Computed values

1. orthorhombic CrVO4 (Cmmm), initial space group Cmmm: hybrid DFT (HSE06) largest single-site spin moment (m_max) 2.697 μ_B; vs measured: CrVO4 (Cmcm): ordered moment = 2.1 μB (for Cr, 4.2 K)
2. monoclinic Ta5NbN3 (Cm): MACE-MPA-0 (machine-learned potential) (remark: without LO-TO splitting) highest Γ-point phonon frequency 576 cm-1
3. Sn2BiTaO6 (Pmm2): DFT (PBEsol) electron effective mass m* 0.59 m_0
4. hexagonal WPb2 (P6_222): DFT (PBE) wavenumber of the lowest-lying optical phonon at the Brillouin zone centre (negative if imaginary) 36.65 cm-1
5. orthorhombic SnSi2O6 (C222): SevenNet-0 (machine-learned potential) V/N 16.6 Å^3/atom
6. CaReH9 (P63/mmc): PET-OMat-S+D3(BJ) (machine-learned potential) E_form -0.28 eV atom⁻¹
7. rhombohedral Cd2SSe (R3m): DFT (PBEsol) ρ 5.265 g/cm3, average nearest-neighbor distance ⟨dNN⟩ 2.554 Å, lattice parameter a 4.213 Å, c lattice constant 20.68 Å, mean distance between the cadmium site and the 4 closest atoms 2.582 Å
8. triclinic ScAl5WO12 (P1): DFT (PBEsol) (remark: doubtful: it includes the strain energy of another functional's geometry) E_form -2.85 eV atom⁻¹
9. CuI2, sheet: PET-OMat-S (machine-learned potential) (remark: without LO-TO splitting) highest Γ-point phonon frequency 184 cm-1
10. tetragonal YFe2Si2 (I4/mmm), under biaxial strain of +2% in the (001) plane: revTPSS electronic DOS in a window of about ±0.2 eV centered on the Fermi energy 0.790 states/eV per atom
11. cubic SrMgGe (F-43m): DFT (PBEsol) V/N 28.3 Å^3/atom
12. monoclinic Ge3Si (C2/m), under biaxial strain of +1.6% in the (100) plane: Tersoff (force field) V/N 22.5 Å^3/atom
13. monoclinic Sn2Ge2SSe3 (Pm), under biaxial strain of -3% in the (001) plane: vdW-DF-cx (remark: doubtful: the gap is so narrow that the bands may be crossed or inverted) computed Eg^dir 0.476 eV
14. InGaAlN3 (P3m1), +1.5% biaxial strain in the (0001) plane, other dimensions held: DFT (PBE) computed Eg^dir 0.677 eV
15. orthorhombic Ti2VCN2 (Imm2): DFT (r2SCAN) computed bandgap 0.00 eV
16. tetragonal MoP (I4_1md), constrained to the TaP lattice: DFT (PBE) computed bandgap 0.00 eV; vs measured: unstrained MoP (P-6m2): band gap = 0 eV (a metal, no gap)
17. tetragonal Ag2FCl (P4/mmm): DFT (PBE) computed bandgap 0.16 eV
18. wurtzite CdO (P63mc): DFT (PBEsol) wavenumber of the lowest-lying optical phonon at the Brillouin zone centre (negative if imaginary) 54.65 cm-1
19. Ni2SiO4 (Fd-3m), spins ferromagnetic: DFT (PBEsol) largest single-site spin moment (m_max) 1.591 μ_B; vs measured: Ni2SiO4 (Pnma): ordered moment = 2.08 μB (for Ni, the larger of two sites' moments, at 2 K, by neutron diffraction, on a powder)
20. rhombohedral ScBN2 (R-3m): r²SCAN+D3(BJ)-ATM wavenumber of the lowest-lying optical phonon at the Brillouin zone centre (negative if imaginary) -536.2 cm-1, ⟨ε∞⟩ 9.835
21. bcc Nb, at 4 gigapascals: DFT (PBE) V/N 17.8 Å^3/atom; vs measured: Nb (Im-3m) at ambient pressure: volume = 18.56 Å³/atom (diffraction)
22. trigonal NbTiS3Se (P3m1): PBE+D3(BJ) E_form -1.15 eV atom⁻¹
23. orthorhombic AgCd2CCl (Pmm2), Pmm2 ordering: DFT (PBE) relative energy vs. P4mm ordering 3.769 meV atom⁻¹
24. tetragonal HfZrO4 (P4/mmm): HSE06@PBE computed bandgap 5.30 eV